Calculated properties

1. Zn<sub>2</sub>Si<sub>2</sub>P<sub>3</sub>As (space group C2, #5): hybrid DFT (HSE06) cell volume per atom 19.7 Å^3/atom
2. FrGaS<sub>2</sub> (space group C2/c, #15): DFT (r2SCAN) cell volume per atom 32.8 Å^3/atom
3. Ti<sub>3</sub>NbIn<sub>2</sub> (space group P4/mmm, #123), at 10 gigapascals: r²SCAN+SOC cell volume per atom 17.2 Å^3/atom
4. Rb2AsOF5 (space group I4mm): r²SCAN+D4 cell volume per atom 17.1 Å^3/atom
5. Ca<sub>2</sub>Bi<sub>2</sub>AlBO<sub>8</sub> (space group Cm, #8): DFT (r2SCAN) cell volume per atom 14.1 Å^3/atom
6. In4N2PBi (space group P3m1): DFT (r2SCAN) cell volume per atom 22.7 Å^3/atom
7. MgHfN<sub>2</sub> (space group R-3m, #166), -1% strain applied along the [0001] axis: OFR2 cell volume per atom 11.0 Å^3/atom
8. La<sub>6</sub>N<sub>4</sub>SeS (space group C2/m, #12): DFT (LDA) cell volume per atom 20.3 Å^3/atom
9. Hf2AuNi (space group Amm2): DFT (LDA) cell volume per atom 17.2 Å^3/atom
10. Nb2AlC (space group R-3m): r²SCAN+SOC cell volume per atom 14.8 Å^3/atom
11. Cu2CdGeTeSSe2 (space group Cm): rev-vdW-DF2 cell volume per atom 24.3 Å^3/atom
12. trichromium silicide (Cr<sub>3</sub>Si) (space group Fm-3m, #225): DFT (LDA) cell volume per atom 10.9 Å^3/atom [lab value: Cr3Si (Pm-3n): volume 11.81 Å³/atom (diffraction)]
13. w-BN (space group P63mc): PET-MAD-S 1.6 (machine-learned potential) cell volume per atom 5.9 Å^3/atom [lab value: BN (F-43m): volume 5.91 Å³/atom (diffraction)]
14. Mg<sub>2</sub>Cd<sub>2</sub>STe<sub>3</sub> (space group Cm, #8), biaxially strained by -2.4% in the (001) plane: DFT (r2SCAN) cell volume per atom 30.9 Å^3/atom
15. Fr<sub>6</sub>O<sub>2</sub>IBr (space group P-6m2, #187): HSE12 cell volume per atom 43.0 Å^3/atom
16. PbHgSnS<sub>3</sub> (space group P3m1, #156): DFT (r2SCAN) cell volume per atom 24.0 Å^3/atom
17. Nb<sub>3</sub>Ru<sub>4</sub>Mo (space group P4/mmm, #123): optB88-vdW cell volume per atom 15.8 Å^3/atom
18. Sc<sub>2</sub>HfGa<sub>5</sub> (space group I4mm, #107): DFT (PBEsol) cell volume per atom 17.5 Å^3/atom
19. In<sub>3</sub>GaAs<sub>3</sub>Sb (space group R3m, #160): hybrid DFT (HSE06) cell volume per atom 28.6 Å^3/atom
20. Ta<sub>5</sub>Pt<sub>2</sub> (space group I4/mmm, #139): SOGGA cell volume per atom 16.9 Å^3/atom
21. Ta2MnVPt4 (space group No. 65): hybrid DFT (HSE06) cell volume per atom 15.3 Å^3/atom
22. CaYNi2 (space group P4/mmm): SG4 cell volume per atom 19.1 Å^3/atom
23. CaZnAsN (space group P4/nmm, #129): BEEF-vdW cell volume per atom 18.2 Å^3/atom
24. CoNi<sub>3</sub> (space group C2/m, #12): MACE-MPA-0 (machine-learned potential) cell volume per atom 10.9 Å^3/atom
25. CdZn<sub>2</sub>Se<sub>3</sub> (space group Imm2, #44), at 1 gigapascals: DFT (r2SCAN) cell volume per atom 24.2 Å^3/atom
26. SrMg<sub>2</sub>N<sub>2</sub> (space group P-3m1, #164), biaxially strained by +2% in the (0001) plane: DFT (PBEsol) cell volume per atom 14.6 Å^3/atom
27. CdIr<sub>2</sub>Ge<sub>2</sub> (space group I4/mmm, #139): hybrid DFT (HSE06) cell volume per atom 17.3 Å^3/atom
28. AgCu<sub>2</sub>AsSe<sub>4</sub> (space group I-42m, #121): MACE-MPA-0 (machine-learned potential) cell volume per atom 23.5 Å^3/atom
29. rock-salt BaTe (space group Fm-3m), +0.75% biaxial strain in the (001) plane: WC cell volume per atom 42.7 Å^3/atom [lab value: unstrained BaTe (Fm-3m): volume 42.62 Å³/atom (diffraction)]
30. InSnSb (space group F-43m, #216): HISS+SOC cell volume per atom 30.5 Å^3/atom
31. VNb2 (space group I4/mmm): DFT (LDA) cell volume per atom 15.6 Å^3/atom
32. ordered AlAs<sub>0.4</sub>Sb<sub>0.6</sub> (space group R-3m, #166): DFT (r2SCAN) cell volume per atom 21.3 Å^3/atom